SnPtTe (#198) | r2SCAN+rVV10 | formation energy per atom: -0.6 eV atom⁻¹
PtCdSi (P4/nmm) | r2SCAN meta-GGA | formation energy per atom: -0.5 eV atom⁻¹
Hg8Mg7SrO16 (#12) | B3LYP | formation energy per atom: -1.6 eV atom⁻¹
Bi4AgPd3Dy4 (#215) | r2SCAN meta-GGA | formation energy per atom: -0.9 eV atom⁻¹
AgHoTe2 (#113) | r2SCAN+rVV10 | formation energy per atom: -1.1 eV atom⁻¹
WPa15N16 (#229) | r2SCAN meta-GGA | formation energy per atom: -1.7 eV atom⁻¹
VSc3O6 (#148) | r2SCAN+rVV10 | formation energy per atom: -3.6 eV atom⁻¹
PbPtTe (P213) | r2SCAN meta-GGA | formation energy per atom: -0.4 eV atom⁻¹
VNiAs (Pnma) | r2SCAN meta-GGA | formation energy per atom: -0.5 eV atom⁻¹
RuZr4Te4 (#87) | r2SCAN meta-GGA | formation energy per atom: -0.9 eV atom⁻¹
OsTi3Zr2 (#166) | r2SCAN meta-GGA | formation energy per atom: -0.3 eV atom⁻¹
Be3CuS4 (#121) | r2SCAN meta-GGA | formation energy per atom: -0.9 eV atom⁻¹
Ta7Ag4SbF48 (#1) | r2SCAN+D4 | formation energy per atom: -3.0 eV atom⁻¹
AgLa2Se (#63) | r2SCAN meta-GGA | formation energy per atom: -1.2 eV atom⁻¹
L12 Pt3Sn (Pm-3m) | r2SCAN+rVV10 | formation energy per atom: -0.4 eV atom⁻¹; vs measured: formation enthalpy -200 kJ/mol (give or take 0.022, at 298 K, by direct calorimetry)
ZnCuAgSiTe4 (#82) | HSE06+D3 | formation energy per atom: -0.2 eV atom⁻¹
BeCd3O4 (#31) | HSE06 hybrid DFT | formation energy per atom: -1.4 eV atom⁻¹
ZrY7Si8O28 (#1) | r2SCAN meta-GGA | formation energy per atom: -3.4 eV atom⁻¹
Dy4GeSe3 (#139) | r2SCAN meta-GGA | formation energy per atom: -1.9 eV atom⁻¹
MnAgO4 (#14) | r2SCAN meta-GGA | formation energy per atom: -1.0 eV atom⁻¹
Ca3RhGa3 (Cmcm) | r2SCAN meta-GGA | formation energy per atom: -0.6 eV atom⁻¹
orthorhombic HfSrO3 (#62) | r2SCAN+rVV10 | formation energy per atom: -3.7 eV atom⁻¹; vs measured: formation enthalpy -426.26 kcal/mol, or -3.6969 eV/atom (298 K)
Sr2MgTeO6 (C2/m) | r2SCAN meta-GGA | formation energy per atom: -2.6 eV atom⁻¹
Pb2Pt2Ba (#11) | r2SCAN meta-GGA | formation energy per atom: -0.7 eV atom⁻¹
AlFeHf (#38) | r2SCAN meta-GGA | formation energy per atom: -0.4 eV atom⁻¹
Ni7Fe5 (#123) | r2SCAN meta-GGA | formation energy per atom: -0.1 eV atom⁻¹
ordered Cd0.2Zn0.8Te (#82) | r2SCAN meta-GGA | formation energy per atom: -0.6 eV atom⁻¹
TiS (#194), spin-paired calculation | r2SCAN meta-GGA | formation energy per atom: -1.6 eV atom⁻¹; vs measured: TiS (P63/mmc): formation enthalpy -269.8 kJ/mol (thermochemical tables of Kubaschewski et al.)
Bi5Au3Cs2 (#72) | r2SCAN+rVV10 | formation energy per atom: -0.2 eV atom⁻¹
TaZr2B6 (#191) | r2SCAN meta-GGA | formation energy per atom: -0.9 eV atom⁻¹
Hf2Zr2Al3 (P6/mmm) | r2SCAN meta-GGA | formation energy per atom: -0.5 eV atom⁻¹
CaSrSiO4 (#62) | r2SCAN meta-GGA | formation energy per atom: -3.3 eV atom⁻¹